Simulation summary

B2AlP2As [P3m1]; PET-MAD-S 1.6 (machine-learned potential); volume per atom: 15.1 Å3/atom
SiO2 [Cc]; DFT (PBE); volume per atom: 15.8 Å3/atom [experimental value: volume 14.65 Å³/atom (diffraction)]
CaMgMo2Se8 [I-4]; DFT (PBEsol); ΔHf: -0.48 eV/atom
FePd [R-3m]; DFT (PBEsol); magnetization M: 1.62 μ_B/atom [experimental value: FePd (disordered fcc, Fm-3m): saturation moment per atom 1.5 μB (298 K, atomically disordered)]
TiNb4CN4 [C2/m], +2% uniaxial strain along [100]; DFT (r2SCAN); lattice constant a: 10.55 Å; unit cell dimension b: 3.079 Å; unit-cell edge length c: 7.642 Å; D_calc: 7.560 g/cm3; mean nearest-neighbour distance: 2.158 Å; minimum distance from N to its nearest neighbors: 2.131 Å
W3ReSe8 [P-6m2], +1.6% uniaxial strain along [11-20]; PBE+D3(BJ); electronic DOS in a window of about ±0.4 eV centered on the Fermi energy: 0.240 states/eV per atom; DOS spin polarization near EF: 22.45 %; largest local magnetic moment (spin contribution): 0.416 μ_B; strain energy Es: 1.819 meV atom⁻¹; tension-positive uniaxial stress: 1.915 GPa
CoPSe3 [R-3], at 8 GPa; rev-vdW-DF2; volume per atom: 17.2 Å3/atom
GaBNP [P-6m2], -2.4% biaxial strain in the (0001) plane; PBE+D4 (remark: doubtful: the gap is so narrow that the bands may be crossed or inverted); calculated Eg: 0.14 eV